First-principles data

compound, symmetry, case, method, remark, result, experimental value
La4As3, I-43d, (332) surface, r²SCAN+rVV10, -, surface energy σ 1.13 J m⁻², -
ZrNb3C4, R-3m, compare: mixture, DFT-PBEsol, -, volume calculated with the PBEsol functional 11.39 Å3/atom; PBEsol formation energy -0.705 eV atom⁻¹, -
monoclinic AgSbS2, "C2/c, #15", -, r²SCAN+rVV10, -, calculated energy band gap 1.48 eV, band gap = 1.7 eV (miargyrite)
Ti3Mn, "Immm, #71", -, "r²SCAN+DMFT at 600 K with a fixed double counting, paramagnetic", -, DMFT gap in the paramagnetic phase 0.0 eV; m*/m_DFT from DMFT 1.10; DMFT-calculated electronic heat capacity coefficient per f.u. 6.5 mJ/(mol K²); maximum DMFT instantaneous local moment √⟨m_z²⟩ 1.73 μ_B; largest dynamically screened local magnetic moment along a single axis in the paramagnetic phase (DMFT) 0.10 μ_B, -
Hf6Fe5Cu, "Immm, #71", -, DFT-r2SCAN, -, net magnetization 0.00 Bohr magnetons per atom, -
Nd2Fe15Co2, "R-3m, #166", (11-23) face, DFT-r2SCAN, -, surface energy σ 1.90 J m⁻², -
BiGeTe3, "P-31m, #162", -, DFT-HSE06, -, unsigned change in HSE06 E_g for an in-plane tensile strain of 1% 15.5 meV, -
SrCa(O2)2, "P4/mmm, #123", (111) face, DFT-r2SCAN, perhaps lowered by a distortion, surface energy σ 0.62 J m⁻², -
Hf2Zr6Pd3Ag, "P4/mmm, #123", (106) face, DFT-r2SCAN, -, surface energy σ 1.65 J m⁻², -
Mg2ScSbO6, "R3, #146", -, DFT-HSE06, -, calculated energy band gap 5.81 eV, -
wurtzite ZnSe, "P63mc, #186", -, DFT-r2SCAN, -, formation energy -0.85 eV atom⁻¹, "ZnSe (F-43m): formation enthalpy = -163 kJ/mol, or -0.8447 eV/atom (298 K)"
Al2O3, "Cc, #9", -, DFT-r2SCAN, -, mean atomic volume 12.6 Å3/atom, Al2O3 (R-3c): volume = 8.48 Å³/atom (diffraction)